Computed values

| Compound | Symmetry | System | observed | Functional | Remark | Result |
|---|---|---|---|---|---|---|
| orthorhombic MoB | - | - | - | DFT (r2SCAN) | not checked against measurements | dimensionless electron–phonon coupling λ$_{el}$-ph 0.579; transport electron-phonon coupling constant λ$_{tr}$ along a 0.612; transport electron-phonon coupling constant λ$_{tr}$ along b 0.572; transport electron-phonon coupling constant λ$_{tr}$ along c 0.627; ω$_{log}$ 30.1 meV |
| half-Heusler MgNiBi | F-43m | - | - | RPBE | not checked against measurements | dimensionless electron–phonon coupling λ$_{el}$-ph 0.281; electron–phonon transport coupling parameter 0.268; ω$_{log}$ 12.9 meV |
| NbS | P-6m2 | - | - | RPBE | not checked against measurements | dimensionless electron–phonon coupling λ$_{el}$-ph 0.620; transport electron-phonon coupling constant λ$_{tr}$ along a 0.694; transport electron-phonon coupling constant λ$_{tr}$ along c 0.661; ω$_{log}$ 22.0 meV |
| tetragonal Ti$_2$Rh | I4/mmm, No. 139 | - | - | DFT-PBEsol | not checked against measurements | dimensionless electron–phonon coupling λ$_{el}$-ph 0.160; transport electron-phonon coupling constant λ$_{tr}$ along a 0.143; transport electron-phonon coupling constant λ$_{tr}$ along c 0.153; ω$_{log}$ 24.2 meV |
| ZrAu3 | Pmmn | with the a axis shorter than b | - | DFT-PBEsol | not checked against measurements | dimensionless electron–phonon coupling λ$_{el}$-ph 0.398; transport electron-phonon coupling constant λ$_{tr}$ along a 0.395; transport electron-phonon coupling constant λ$_{tr}$ along b 0.441; transport electron-phonon coupling constant λ$_{tr}$ along c 0.446; ω$_{log}$ 9.93 meV |
| Ti$_2$InC MAX phase | - | - | - | RPBE | not checked against measurements | dimensionless electron–phonon coupling λ$_{el}$-ph 0.128; transport electron-phonon coupling constant λ$_{tr}$ along a 0.146; transport electron-phonon coupling constant λ$_{tr}$ along c 0.136; ω$_{log}$ 29.3 meV |
| Ti5Si3 | P63/mcm | - | - | RPBE | not checked against measurements | dimensionless electron–phonon coupling λ$_{el}$-ph 0.237; transport electron-phonon coupling constant λ$_{tr}$ along a 0.258; transport electron-phonon coupling constant λ$_{tr}$ along c 0.249; ω$_{log}$ 23.1 meV |
| CsCl-type PdIn | - | - | - | RPBE | not checked against measurements | dimensionless electron–phonon coupling λ$_{el}$-ph 0.787; electron–phonon transport coupling parameter 0.888; ω$_{log}$ 7.15 meV |
| B2 PdCu | Pm-3m, No. 221 | - | - | DFT (r2SCAN) | not checked against measurements | dimensionless electron–phonon coupling λ$_{el}$-ph 0.0996; electron–phonon transport coupling parameter 0.146; ω$_{log}$ 13.0 meV |
| NiAs-type CuSn | P63/mmc | - | - | DFT-PBEsol | not checked against measurements | dimensionless electron–phonon coupling λ$_{el}$-ph 0.320; transport electron-phonon coupling constant λ$_{tr}$ along a 0.317; transport electron-phonon coupling constant λ$_{tr}$ along c 0.336; ω$_{log}$ 11.2 meV |
| orthorhombic Al$_6$Re | Cmcm, No. 63 | - | - | r2SCAN + SOC | not checked against measurements | dimensionless electron–phonon coupling λ$_{el}$-ph 0.450; transport electron-phonon coupling constant λ$_{tr}$ along a 0.435; transport electron-phonon coupling constant λ$_{tr}$ along b 0.451; transport electron-phonon coupling constant λ$_{tr}$ along c 0.505; ω$_{log}$ 19.6 meV |
| hexagonal LiPd | P-6m2, No. 187 | - | - | RPBE | not checked against measurements | dimensionless electron–phonon coupling λ$_{el}$-ph 0.108; transport electron-phonon coupling constant λ$_{tr}$ along a 0.0958; transport electron-phonon coupling constant λ$_{tr}$ along c 0.0947; ω$_{log}$ 15.3 meV |
| cubic Cu$_2$HfIn | Fm-3m, No. 225 | - | - | r2SCAN + SOC | not checked against measurements | dimensionless electron–phonon coupling λ$_{el}$-ph 0.305; electron–phonon transport coupling parameter 0.355; ω$_{log}$ 11.6 meV |
| tetragonal Ni$_2$B | I4/mcm, No. 140 | - | - | DFT (r2SCAN) | not checked against measurements | dimensionless electron–phonon coupling λ$_{el}$-ph 0.206; transport electron-phonon coupling constant λ$_{tr}$ along a 0.208; transport electron-phonon coupling constant λ$_{tr}$ along c 0.200; ω$_{log}$ 28.2 meV |
| bcc Mo | - | - | electron–phonon coupling constant 0.41 (by McMillan's formula, inverted McMillan formula from Tc and the Debye temperature) | RPBE | not checked against measurements | dimensionless electron–phonon coupling λ$_{el}$-ph 0.430; electron–phonon transport coupling parameter 0.398; ω$_{log}$ 21.7 meV |
| tetragonal Pt$_2$Si | I4/mmm, No. 139 | - | - | r2SCAN + SOC | not checked against measurements | dimensionless electron–phonon coupling λ$_{el}$-ph 0.281; transport electron-phonon coupling constant λ$_{tr}$ along a 0.178; transport electron-phonon coupling constant λ$_{tr}$ along c 0.395; ω$_{log}$ 11.6 meV |